First-principles data

At the GLLB-SC level, Cu4TiTe4 [I-42m] (-0.75% uniaxial strain along [110]) shows a calculated band gap of 1.56 eV.
At the PBEsol level, CdHg2ZnS4 [Amm2] shows a polycrystalline shear modulus in the Voigt-Reuss-Hill approximation of 19.33 GPa, a Hill-averaged Young's modulus of 52.68 GPa, an ω_max(Γ) of the simulation cell of 305.5 cm-1, a Poisson's ratio (Voigt–Reuss–Hill average) of 0.362, a speed of sound (longitudinal, polycrystalline) of 3.789 km s⁻¹ and a transverse elastic wave velocity in the polycrystal of 1.760 km s⁻¹.
According to PBEsol, LiZnAsO4 [I-4] has a calculated band gap of 3.15 eV.
According to optB86b-vdW, W2RuPt3Ni2 [Fmmm] has a mean density of states in a window of roughly ±0.4 eV centred on EF of 1.072 states/eV per atom.
According to r2SCAN+D3(BJ), RuNO2F6 [Cmmm] (under 6 GPa) has a min. optical phonon freq. at Γ (imag. as negative) of -51.71 cm-1.
According to LDA, BaCu3O4 [Cmmm] (+1.5% [001] uniaxial strain) has a net magnetization of 0.00 μ_B/atom.
According to PBEsol, Ni5GeAl [P4/mmm] (remark: without LO-TO splitting) has a maximum zone-center phonon frequency (no LO-TO splitting) of 386 cm-1.
At the LAK level, ScAlN2 [R-3m] shows a volume of 10.0 Å³/atom.
According to OFR2, Ti2TaZn [P4/mmm] (remark: doubtful: it includes the strain energy of another functional's geometry) has a formation energy per atom of -0.07 eV atom⁻¹.
According to G0W0+BSE, beryllium hydride (BeH2) [I-42d] (-3.6% [100] uniaxial strain) has an EB of the lowest-lying direct exciton of 0.845 eV, an optical gap (lowest bright exciton) of 7.976 eV and an index of refraction at 589 nm (excitons included) of 1.811. Measurements on unstrained BeH2 (phase not stated) find a refractive index of 1.648 (at 589 nm).
According to r2SCAN+D3(BJ), ZrTiPt2Si2 [P-4m2] ((100) plane strained biaxially by -1.6%) (remark: without LO-TO splitting) has a maximum zone-center phonon frequency (no LO-TO splitting) of 380 cm-1.
According to PET-OMat-S (machine-learned potential), Ga4PAsSb2 [Pmm2] (remark: without LO-TO splitting) has a maximum zone-center phonon frequency (no LO-TO splitting) of 309 cm-1.
At the MACE-MPA-0+D3(BJ) (machine-learned potential) level, Ba2AsPS6 [R3] (lattice fixed to that of Ca2AsPS6) shows a min. optical phonon freq. at Γ (imag. as negative) of -86.83 cm-1.
According to r2SCAN, Pb3CdSe3Te [R3m] has a volume of 28.9 Å³/atom.
At the PBEsol level, Cs3BrI2 [P-3m1] shows a static dielectric constant ε0 of 5.6.
According to CAM-B3LYP, Cd3Hg2S5 [R3m] (-2% [0001] uniaxial strain) has a calculated smallest direct gap of 3.615 eV, a total energy per atom referenced to zero strain of 2.526 meV atom⁻¹ and a uniaxial normal stress (compression negative) of -1.546 GPa.
At the GFN1-xTB (tight binding) level, GeSi8C [R3m] (under 16 GPa) shows a volume of 17.6 Å³/atom.
At the LDA level, cubic antiperovskite Sr3GeO [Pm-3m] shows a volume of 24.2 Å³/atom. When Sr3GeO (Pnma) is measured, the volume is 25.73 Å³/atom (diffraction).
At the r2SCAN level, KNS3 [R3m] (remark: without LO-TO splitting) shows a maximum zone-center phonon frequency (no LO-TO splitting) of 813 cm-1.
At the PBEsol level, PtZn2Al [P63/mmc] shows a mean density of states in a window of roughly ±0.2 eV centred on EF of 0.220 states/eV per atom, a polycrystalline shear modulus in the Voigt-Reuss-Hill approximation of 47.97 GPa, a Hill-averaged Young's modulus of 128.8 GPa, a second-order elastic constant C11 of 224.3 GPa, a second-order elastic constant C12 of 118.3 GPa and a second-order elastic constant C13 of 91.38 GPa.
According to mBEEF, MoPt2-type VPt2 ((001) plane strained biaxially by -1%) has a mean density of states in a window of roughly ±0.2 eV centred on EF of 0.604 states/eV per atom, an average electron speed at the Fermi level of 5.193 10⁵ m/s, a total energy per atom referenced to zero strain of 4.851 meV atom⁻¹ and a half-trace of the in-plane stress tensor (compression negative) of -5.327 GPa.
According to MACE-MPA-0 (machine-learned potential), Ba3Zr2PbO9 [P-3m1] has a compression modulus of 132 GPa.
According to PBEsol, AuAsTe4 [C2/m] (+1.5% uniaxial strain along [100]) has a volume of 26.2 Å³/atom.
At the rVV10 level, Ti2SnSSe5 [P3m1] shows a calculated band gap of 0.00 eV.
According to HSE06, BeZn3S3Se [R3m] has a calculated band gap of 3.01 eV.
According to OFR2, Ba2Cd2Au4ZnAg [C222] has a mean density of states in a window of roughly ±0.4 eV centred on EF of 0.412 states/eV per atom.
According to r2SCAN-L, 3R-NbSe2 [R3m] has a calculated band gap of 0.00 eV. As measured, NbSe2 (trigonal prismatic polymorph) has a band gap of 0 eV (a metal, no gap).
At the PBEsol level, HfZrRu2As2 [P-4m2] shows a formation energy per atom of -0.55 eV atom⁻¹.
At the PBEsol on HSE06 bands with spin–orbit coupling level, Sc3InN4 [Pm-3m] (under 5 GPa) shows an electron mobility averaged over all directions at 300 K of 385.1 cm²/Vs and a μp at 300 K (isotropic average) of 246.7 cm²/Vs.
At the PBEsol level, WNi2 [Immm] (lattice fixed to that of WPt2) shows a mean density of states in a window of roughly ±0.2 eV centred on EF of 0.819 states/eV per atom and an average electron speed at the Fermi level of 3.357 10⁵ m/s.
According to HSE06, AuCu4Sn [F-43m] has a volume of 14.5 Å³/atom.
According to PBEsol, FePt5 [Cmmm] (remark: without LO-TO splitting) has a maximum zone-center phonon frequency (no LO-TO splitting) of 204 cm-1.